Calculated properties

DFT (PBEsol) predicts that Cr2Mn2Fe2Si5 in #72 has a net spin moment of 0.00 Bohr magnetons per atom.
r2SCAN meta-GGA predicts that VMn2Co3B3 (211) in #51 has a γ_surf of 3.10 J/m^2.
r2SCAN meta-GGA gives the (0001) face of LiBC (lithium borocarbide) in #194 a WF of 1.52 eV.
r2SCAN meta-GGA gives HfTi7MnB18 in #183 an average volume per atom of 8.6 A^3/atom.
r2SCAN+DMFT at 600 K with a fixed double counting predicts that CoRhBi in #216 (double counting: fixed, bands: r2scan, kelvin: 600) has a DMFT magnetic-ion character of the band-edge states (lesser of the two edge values, 0 if there is no gap or a broad band defines it) of 0.00 %.
r2SCAN meta-GGA predicts that CrThS3 in #62 has a largest atom-resolved magnetic moment of 3.26 Bohr magnetons, a magnetization of 0.00 T and a magnetic energy difference ΔE = E_other − E_FM (lowest-energy other order) of -10.3 meV per magnetic atom.
r2SCAN meta-GGA predicts that K3BaNb2Mo2O12 in Fdd2 has a largest atom-resolved magnetic moment of 0.56 Bohr magnetons, a magnetization of 0.00 T, a spin polarization ratio at the Fermi energy (absolute value) of 0.00 % and a magnetic energy difference ΔE = E_other − E_FM (lowest-energy other order) of -14 meV per magnetic atom.
r2SCAN+rVV10 predicts that Cu2FeGaTe4 in #121 has a calculated density of 5.98 g/cm3, an E_hull (compound itself excluded from the hull) of 60 meV per atom, a crystal binding energy relative to isolated atoms of 3.45 eV atom⁻¹ and a density of states at the Fermi level of 0.00 per eV per atom.
r2SCAN meta-GGA predicts that Ga5Ge2 in #5 has a calculated density of 5.11 g/cm3, an E_hull (compound itself excluded from the hull) of 16 meV per atom and a crystal binding energy relative to isolated atoms of 3.12 eV atom⁻¹.
r2SCAN meta-GGA predicts that Cr5B in #63 has a formation energy of -0.11 eV atom⁻¹.
r2SCAN+U predicts that sigma-nickel pyrophosphate in #14 has a compression modulus of 137 GPa.
r2SCAN meta-GGA predicts that WMo4ReC6 in P-62m has a compression modulus of 386 GPa.
r2SCAN meta-GGA gives Sr2AlIrS5 in #63 a net spin moment of 0.00 Bohr magnetons per atom.
r2SCAN+rVV10 gives CdSnSb2 (021) in #14 (remark: perhaps lowered by a distortion) a γ_surf of 0.38 J/m^2.
r2SCAN meta-GGA predicts that MnFeAs in #36 has an energy gain of the most stable altermagnetic configuration over the lowest non-altermagnetic one of 0.0 meV per magnetic atom.
r2SCAN meta-GGA gives Ti2Mn2FeSn in #164 a shear modulus of elasticity of 56 GPa and an E of 139 GPa.
r2SCAN+rVV10 gives NiHfS3 in R-3 a calculated minimum direct band gap of 1.12 eV.
r2SCAN+rVV10 predicts that Cu3ZnTe4 in #8 has a formation energy of -0.17 eV atom⁻¹.
r2SCAN meta-GGA predicts that Mn3FeBe2B4 in #38 has a calculated density of 6.10 g/cm3, an E_hull (compound itself excluded from the hull) of 17 meV per atom, a crystal binding energy relative to isolated atoms of 5.03 eV atom⁻¹ and a density of states at the Fermi level of 0.20 per eV per atom.
revTPSS gives MoMn4OsZn2C in #47 a net spin moment of 0.97 Bohr magnetons per atom.
r2SCAN meta-GGA predicts that SmFeO3 (samarium orthoferrite) in #161 has a compression modulus of 152 GPa. Experiment gives SmFeO3 (orthorhombic perovskite, Pnma) a bulk modulus of 183 GPa (powder, synchrotron XRD in diamond anvil cell).
r2SCAN meta-GGA predicts that Y3MoN5 in P63mc has a calculated density of 5.27 g/cm3, an E_hull (compound itself excluded from the hull) of 10 meV per atom and a crystal binding energy relative to isolated atoms of 6.14 eV atom⁻¹.
HSE06 hybrid DFT gives orthorhombic gallium ferrite a calculated bandgap energy of 3.68 eV. Experimentally, it has a band gap of 2.7 eV (approximate value, photocatalyst powder).
PBEsol+DMFT at 600 K with a fixed double counting, paramagnetic predicts that Fe4ZnSi3 in #229 (double counting: fixed, bands: pbesol, kelvin: 600) has a band gap of the paramagnetic state from DMFT of 0.0 eV, a DMFT quasiparticle mass enhancement m*/m_b of 1.48, a DMFT electronic specific heat coefficient per formula unit of 31.0 mJ/(mol K²), a maximum persistent local magnetic moment along one axis in the paramagnetic state (DMFT) of 0.27 Bohr magnetons and a maximum instantaneous local moment along a single axis (DMFT) of 1.61 Bohr magnetons.